Q: What does DFT-HSE06 give for Ba3SiS4O (space group R3m) (remark: without LO-TO splitting)?
A: The ω_max(Γ) is 895 cm⁻¹.

Task: estimate the DFT-PBEsol result for Sr2CaSnTe2Se2 (space group P2/m) (+2.4% shear strain between [001] and [010]) (remark: without LO-TO splitting).
Answer: ω_max(Γ) 214 cm⁻¹

Q: What does DFT-r2SCAN give for NbInO4 (space group I-4m2) (remark: without LO-TO splitting)?
A: The ω_max(Γ) is 663 cm⁻¹.
Experiment gives NbInO4 (P2/c) a highest zone-centre phonon of 817 cm⁻¹ (powder, Raman spectroscopy).

Q: What does SOGGA11 give for Hg2CdMgS4 (space group I-42m) (remark: without LO-TO splitting)?
A: The ω_max(Γ) is 289 cm⁻¹.

Q: What does MACE-MPA-0 (machine-learned potential) give for AlGaK2O4 (space group P2/m) (remark: without LO-TO splitting)?
A: The ω_max(Γ) is 556 cm⁻¹.

Q: What does PET-OMAD-S (machine-learned potential) give for CaSe3 (space group Pc) (on the lattice of BaSe3) (remark: without LO-TO splitting)?
A: The ω_max(Γ) is 239 cm⁻¹.

Q: What does PET-OMAD-S (machine-learned potential) give for PtLaP (space group P-6m2) (remark: without LO-TO splitting)?
A: The ω_max(Γ) is 278 cm⁻¹.

Q: What does HISS give for stannite-type ZnCu2GeS4 (uniaxial strain ε = +1.6% along [001]) (remark: without LO-TO splitting)?
A: The ω_max(Γ) is 407 cm⁻¹.

Q: What does DFT-HSE06 give for MoW2B2 (space group P4/mbm) (remark: without LO-TO splitting)?
A: The ω_max(Γ) is 614 cm⁻¹.

Task: estimate the DFT-PBEsol result for Sn4MgS5 (space group R-3m) (on the lattice of Pb4MgS5) (remark: without LO-TO splitting).
Answer: ω_max(Γ) 253 cm⁻¹

Q: What does DFT-PBEsol give for CuPtTi4 (space group P4/mmm) (remark: without LO-TO splitting)?
A: The ω_max(Γ) is 315 cm⁻¹.

Q: What does DFT-PBEsol give for BiZr2Sc2Sb (space group I4mm) (keeping the Sc2Ti2BiSb lattice) (remark: without LO-TO splitting)?
A: The ω_max(Γ) is 254 cm⁻¹.

Task: estimate the DFT-HSE06 result for Ru3Nb2La (space group P4/mmm) (ε_biax = +0.8% in the (100) plane) (remark: without LO-TO splitting).
Answer: ω_max(Γ) 289 cm⁻¹

Task: estimate the GAM result for Sn2PtBa (space group R-3m) (remark: without LO-TO splitting).
Answer: ω_max(Γ) 136 cm⁻¹

Task: estimate the DFT-PBEsol result for Al5CoHf (space group P4/mmm) (remark: without LO-TO splitting).
Answer: ω_max(Γ) 397 cm⁻¹

Task: estimate the rev-vdW-DF2 result for SiBiSe3 (space group R-3) (remark: without LO-TO splitting).
Answer: ω_max(Γ) 517 cm⁻¹